Simulation summary

- InAl2As2Sb [Imm2, No. 44], under uniaxial strain of -1% in the [001] direction: DFT (r2SCAN) m_h* (harmonic average over directions) 0.181 m_0, energy relative to the unstrained structure 0.500 meV atom⁻¹, applied uniaxial stress (σ > 0 for tension) -0.590 GPa
- BaTiO3 [Amm2, No. 38], +3.6% (001) biaxial strain, out-of-plane dimension fixed: HSEsol calculated minimum direct energy gap 3.991 eV [observed: unstrained BaTiO3 (P4mm): smallest direct gap = 3.05 eV (298 K, optical absorption)]
- TaTiS4 [P-6m2]: PET-OMat-S (machine-learned potential) (remark: doubtful: it includes the strain energy of another functional's geometry) enthalpy of formation -1.08 eV/atom
- InGaP2 [P3m1], -3% uniaxial strain along [1-100]: PET-MAD-S 1.6 (machine-learned potential) energy relative to the unstrained structure 6.683 meV atom⁻¹, applied uniaxial stress (σ > 0 for tension) -3.085 GPa
- HfZrTiN3 [P3m1, No. 156], +1.5% (0001) biaxial strain, out-of-plane dimension fixed: DFT (PBE) avg. NN distance r_NN 2.234 Å, shortest bond length from Zr to its first coordination sphere 2.280 Å, largest Zr–ligand distance in the first coordination shell 2.335 Å
- orthorhombic PtGe, applied [001]–[010] shear of +6.75%: DFT (PBE) electronic DOS in a window of about ±0.2 eV centered on the Fermi energy 0.276 states/eV per atom
- Be3La2P4 [P-6m2, No. 187]: AM05 (remark: without LO-TO splitting) highest optical phonon frequency at Γ 717 cm-1
- AgScO2 [P4/mmm, No. 123]: optB86b-vdW calculated bandgap energy 0.00 eV [observed: AgScO2 (R-3m): optical gap = 3.8 eV (powder, diffuse reflectance)]
- ordered Sc0.5Al0.5N [P3m1, No. 156]: hybrid DFT (HSE06) calculated bandgap energy 4.41 eV
- Co2GaAl [P4/mmm], -1% biaxial strain in the (110) plane: DFT (PBE) perpendicular strain ε_⊥ along the (110) normal 0.669 %
- CrSi [P63/mmc, No. 194], alternating spin-up and spin-down (0001) planes: DFT (r2SCAN) magnetic moment per atom 0.00 μ_B/atom
- Si3N4 [I-43d, No. 220], cell parameters taken from Ge3N4: HSE06@PBE calculated minimum direct energy gap 3.996 eV [observed: unstrained Si3N4 (c (cubic), Fd-3m): band gap = 4.8 eV]
- WVSe4 [P-6m2, No. 187], under uniaxial strain of -1.5% in the [1-100] direction: PBE+D3(BJ) magnetic moment per atom 0.14 μ_B/atom
- AgH [P63mc, No. 186]: DFT (PBEsol) frequency of the lowest Γ-point optical mode (negative values denote imaginary frequencies) 56.34 cm-1
- InS, two-dimensional structure, ε_biax = +0.8% in plane: revTPSS energy relative to the unstrained structure 0.223 meV atom⁻¹, average in-plane stress (tensile positive) 0.586 N/m
- GeSn5O6 [Cm]: MACE-MPA-0 (machine-learned potential) enthalpy of formation -1.37 eV/atom